formula	symmetry	case	method	remark	result	experiment
WMo2Te6	Cmcm	-	r2SCAN+rVV10	-	bulk modulus K 40 GPa	-
Sr6Ga2O8(NH2)F	C2	-	r²SCAN	-	self-trapping energy for holes 0.98 eV; separation between the STH level and the top of the valence band 2.45 eV	-
W5Ni2Rh3Ir6	Pm	-	r²SCAN	-	ΔHf -0.28 eV/atom	-
Al4Mo5ReN12	P-62m	-	r²SCAN	-	ΔHf -0.88 eV/atom	-
AuTi15O32	P-1	-	r2SCANh	-	calculated E_gap 1.55 eV	-
Mn2FeRh4Sb	Pmmn	(0 0 1) surface plane	RPBE	-	RPBE ΔE_ads(*O) 0.73 eV	-
CrSbSe3	Pnma	-	r2SCAN+rVV10	-	total magnetic moment per atom 0.60 μB per atom	saturation moment per atom = 0.6 μB (polycrystal, saturation magnetisation by VSM at 1.8 K)
Y10O9(O2)6	P-1	-	r2SCAN+rVV10	-	bulk modulus K 158 GPa	-
Ca3GeO5	P4/ncc	-	DD-RSH-CAM with spin-orbit coupling	-	calculated DD-RSH-CAM Eg(min. direct) − Eg(fundamental) 0.00 eV	-
Nb12As4O	I-42m	no spin	r²SCAN	-	mean atomic volume 16.6 Å³/atom	-
Li7CuSi4O12	P1	-	r²SCAN	-	self-trapping energy for holes 1.16 eV; separation between the STH level and the top of the valence band 2.35 eV	-
Li3BaCaPN4	P2_1	-	an optimally tuned hybrid (PBE-based, with a spin-orbit correction)	-	calculated Eg,dir − Eg,fund (OT hybrid functional) 0.01 eV	-
Li2FeAlO4	I-4	neutral vacant O site, O-rich	r2SCAN+U	-	formation enthalpy 5.87 eV	-
La4Al3O10	I4/mmm	-	r²SCAN	-	mean atomic volume 11.7 Å³/atom	-
MnAlSi	P4/nmm	-	GGA-PBEsol	-	elastic shear modulus 148 GPa; E 349 GPa	-
Sr2ZrMoO6	P2_1/c	-	r²SCAN	-	total magnetic moment per atom 0.00 μB per atom	-
rock salt HfN	Fm-3m	-	r²SCAN	-	mean atomic volume 11.6 Å³/atom	volume = 11.53 Å³/atom (diffraction)
Zn3(IO6)(IO3)	R3	-	HSE	-	calculated E_gap 2.91 eV	-
SmPd2Pb	Pmma	-	r²SCAN	4f levels left out	calculated E_gap 0.00 eV	-
LiVO(P2O7)	P2_1/c	-	r²SCAN	-	mean atomic volume 13.1 Å³/atom	-
NaHg2AlO4	P4_2/mcm	-	r²SCAN	-	calculated E_gap 2.26 eV	-
TlSbSi2Se6	P-1	-	r2SCAN+rVV10	-	decomposition energy ΔEd (compound minus competing phases) 28 meV atom⁻¹	-
Y4Pt7Ga6	Im-3m	-	r²SCAN	-	total magnetic moment per atom 0.00 μB per atom	-
Hg30Be8SnTcSe40	P1	-	HSE	-	calculated E_gap 0.49 eV	-
K2ThTi2O7	Cmc2_1	-	the study of doping limits (r2SCAN, against HSE06's band edges)	-	p-type Fermi-level pinning energy above the valence-band maximum 1.63 eV	-
Mg8Cd15Zn8PdO32	C2/m	-	r2SCANh	-	ΔHf -1.68 eV/atom	-
Nb4Ge3	I-43d	-	GGA-PBEsol	-	ΔHf -0.43 eV/atom	-
TiTaFeCoAs2	P2_1/m	-	r²SCAN	-	calculated E_gap 0.00 eV	-
Cd2SnO4	Pbam	-	HSE	-	calculated Eg (direct) 2.09 eV; calculated band gap including spin-orbit coupling 2.05 eV	-
AcOF	R-3m	-	r²SCAN	-	calculated E_gap 4.38 eV	-
MgZn3Te4	P-43m	-	r2SCAN+rVV10	-	total magnetic moment per atom 0.00 μB per atom	-
Mn11ScGe11O33(BO3)	P1	-	HSE	the magnetic order is undecided	largest atomic magnetic moment 4.26 μB; μ0M 0.08 T; lowest energy among non-FM spin configurations, referenced to FM -23 meV per magnetic atom	-